Computed values

Calculations on trigonal CdRhF₆ (space group P3̄1c) with MACE-MPA-0 (machine-learned potential) (remark: without LO-TO splitting) yield a top zone-centre optical mode of 598 cm^-1.
With MACE-MPA-0 (machine-learned potential), we obtain for tetragonal HfAu₈ (space group I4/mmm) (remark: without LO-TO splitting) a top zone-centre optical mode of 121 cm^-1.
Calculations on tetragonal Na₂InH₅ (space group P4/mmm) with PET-OMAD-S (machine-learned potential) (remark: without LO-TO splitting) yield a top zone-centre optical mode of 1650 cm^-1.
With PET-OMAD-S (machine-learned potential), we obtain for tetragonal ScHfBi (space group I4/mmm) (remark: without LO-TO splitting) a top zone-centre optical mode of 208 cm^-1.
With DFT-LDA, we obtain for hexagonal InN ((0001) biaxial strain, ε = +2.25%) (remark: without LO-TO splitting) a top zone-centre optical mode of 558 cm^-1. When InN (F-43m) is measured, the highest zone-centre phonon is 457 cm⁻¹ (film, Raman scattering).
Calculations on monoclinic Gd₂Mo₂O₇ (space group C2/m) with CHGNet 0.3.0 (machine-learned potential) (remark: without LO-TO splitting) yield a top zone-centre optical mode of 608 cm^-1.
Calculations on rhombohedral Co₃AgAu₂Sb₆ (space group R3̄) with PET-OMat-S (machine-learned potential) (remark: without LO-TO splitting) yield a top zone-centre optical mode of 199 cm^-1.
With PET-OMAD-S (machine-learned potential), we obtain for rhombohedral Al₅P₂As₂Sb (space group R3m) (remark: without LO-TO splitting) a top zone-centre optical mode of 423 cm^-1.